First-principles data

* CuSbSeTe (R-3m, No. 166): PET-OMat-S+D3(BJ) (machine-learned potential) (remark: without LO-TO splitting) ω_max(Γ) 184 cm^-1
* PbInPt (P4/nmm, No. 129): PET-OMat-S (machine-learned potential) (remark: without LO-TO splitting) ω_max(Γ) 137 cm^-1
* IrBa2O6 (Fm-3m, No. 225): DFT-HSE06 (remark: without LO-TO splitting) ω_max(Γ) 789 cm^-1
* WTaS2Se2 (P-3m1, No. 164): rVV10 (remark: without LO-TO splitting) ω_max(Γ) 387 cm^-1
* Mn7Co (Fm-3m, No. 225): SevenNet-0 (machine-learned potential) (remark: not the ground state; without LO-TO splitting) ω_max(Γ) 263 cm^-1
* CO2 (P42/mnm): CHGNet 0.3.0+D3(BJ) (machine-learned potential) (remark: without LO-TO splitting) ω_max(Γ) 2272 cm^-1; vs measured: CO2 (alpha-CO2 (cubic), Pa-3): highest zone-centre phonon 2344 cm⁻¹ (film, 65 K, infrared transmission spectroscopy)
* SiGeO4 (Cmmm, No. 65): DFT-r2SCAN (remark: without LO-TO splitting) ω_max(Γ) 906 cm^-1
* RuAg2Cu3 (P3m1): MACE-MPA-0 (machine-learned potential) (remark: without LO-TO splitting) ω_max(Γ) 207 cm^-1
* Pb3Sn3SSe5 (P3m1): PET-OMat-S (machine-learned potential) (remark: without LO-TO splitting) ω_max(Γ) 195 cm^-1
* Zr2WHfSi4 (Pmm2, No. 25): DFT-HSE06 (remark: without LO-TO splitting) ω_max(Γ) 399 cm^-1
* In2CuAg2Co (P3m1, No. 156): SevenNet-0 (machine-learned potential) (remark: without LO-TO splitting) ω_max(Γ) 170 cm^-1
* CuAlTe2 (copper aluminum ditelluride) (Pm, No. 6): r2SCAN+D3(BJ) (remark: without LO-TO splitting) ω_max(Γ) 354 cm^-1